O3-sodium cobalt oxide; DFT (LDA); volume: 9 A^3/atom
PbFe2O4 (space group Cc); WC; largest local spin magnetic moment μ_spin: 3.449 μB
cadmium tin magnesium oxide (CdSnMgO3) (space group P4mm), at 4 GPa; PBE+D3(BJ); volumetric strain: -5.786 %
cadmium tin bromide (CdSnBr6), two-dimensional structure; PBE+D3(BJ) (remark: doubtful); directionally averaged hole effective mass (harmonic mean): 1.423 mₑ
SnGeSeS3 (space group P1), -0.5% uniaxial strain along [001]; DFT-PBEsol; CBM effective mass: 0.29 mₑ
In2SeS, sheet; DFT-HSE06; calculated VBM–CBM gap: 2.7 eV
cadmium magnesium oxide (CdMg3O4) (space group Pm); DFT-PBEsol; ΔHf: -2.3 eV per atom
YSi2 (space group P6/mmm); PET-OMat-S (machine-learned potential); volume: 19 A^3/atom; vs experiment: volume 17.71 Å³/atom (diffraction)
InGaAs2 (space group R-3m), on the lattice of InGaSb2; vdW-DF-cx (remark: doubtful); average band velocity magnitude at EF: 6.243 10⁵ m/s
Hg3Sb2 (space group Pn-3m), on the lattice of Cd3Sb2; DFT-r2SCAN (remark: doubtful); density of states within about 0.2 eV of the Fermi energy: 0.385 states/eV per atom
silver chromium manganese oxide (AgCrMn3O8) (space group C2/m); DFT-PBE; net magnetic moment μ: 0.0 Bohr magnetons per atom
Y2Zn17 (space group R-3m); DFT-PBEsol; a: 8.812 Å; unit cell dimension c: 12.88 Å; ρ_calc: 7.414 g/cm^3; avg. NN distance rNN: 2.579 Å; shortest Y–X distance (X in the first shell): 3.040 Å; maximum distance from Y to its first-shell neighbors: 3.379 Å; vs experiment: a = 8.972, c = 13.141 Å (diffraction)
MgGeTi2O6 (space group R3); rev-vdW-DF2; volume: 11 A^3/atom
tin lead germanide (SnPb2Ge3) (space group I-4m2); PET-OMat-S (machine-learned potential); incompressibility: 40 GPa
HfCo6Ge4Si2 (space group P-6m2); AM05; ΔHf: -0.5 eV per atom
strontium aluminum tantalum oxide (SrAl2TaO6) (space group P4/mmm), at 2 GPa; DFT-PBEsol; volume: 10 A^3/atom
Al6AsP2Sb3 (space group Cm); DFT-PBE; shortest P–X distance (X in the first shell): 2.396 Å; maximum distance from P to its first-shell neighbors: 2.482 Å
KAlSTe (space group Pmm2), at 1.5 GPa; DFT-r2SCAN; a: 3.841 Å; unit-cell parameter b: 4.172 Å; unit cell dimension c: 7.700 Å; ρ_calc: 3.038 g/cm^3; avg. NN distance rNN: 2.556 Å; shortest K–X distance (X in the first shell): 3.016 Å
rock-salt yttrium mononitride; PET-OMat-S (machine-learned potential); volume: 15 A^3/atom; vs experiment: volume 14.65 Å³/atom (diffraction)
ZrGeSi2O8 (space group C2/m), at 8 GPa; PET-OMat-S (machine-learned potential); volume: 9 A^3/atom
antifluorite magnesium stannide; AM05; lowest zone-center optical phonon frequency (negative if imaginary): 192.7 cm⁻¹
Pb2AsTaO6 (space group Amm2); DFT-PBEsol; a: 8.148 Å; unit-cell parameter b: 5.776 Å; unit cell dimension c: 6.194 Å; ρ_calc: 8.730 g/cm^3; avg. NN distance rNN: 1.959 Å; shortest As–X distance (X in the first shell): 1.794 Å
intermetallic Fe3CoNi2 (space group Pmmm); CHGNet 0.3.0 (machine-learned potential); volume: 11 A^3/atom
orthorhombic silicon disulfide (space group Ibam); HSEsol; calculated smallest valence-to-conduction band gap at the same k-point: 4.124 eV
tantalum tungsten molybdenum phosphide (TaWMoP3) (space group P3m1); DFT-PBEsol; ρλ product along [001]: 10.82 10⁻¹⁶ Ω m²
ZrTiS2Se2, sheet, +0.5% uniaxial strain along a shortest lattice vector; DFT-PBEsol; vacuum work function: 5.4 eV
sodium lithium fluoride (Na3Li2F5) (space group R-3m), +1.5% uniaxial strain along [0001]; PET-MAD-S 1.6 (machine-learned potential); strain-induced change in total energy: 0.714 meV/atom; uniaxial stress (tension positive): 1.440 GPa
K2NaSbCl6 (space group Fm-3m); HSEsol; calculated smallest valence-to-conduction band gap at the same k-point: 4.033 eV
In2AlP3 (space group P3m1); HSE06@PBE; calculated VBM–CBM gap: 1.9 eV
intermetallic FeZn13 (space group C2/m), +0.8% biaxial strain in the (001) plane; DFT-PBE; density of states within about 0.4 eV of the Fermi energy: 0.280 states/eV per atom
Au2AgIn (space group P-6m2); SevenNet-l3i5 (machine-learned potential); lowest zone-center optical phonon frequency (negative if imaginary): 46.30 cm⁻¹
ZrSi3O8 (space group P3); DFT-PBE (remark: without LO-TO splitting); highest Γ-point phonon frequency: 1190 cm⁻¹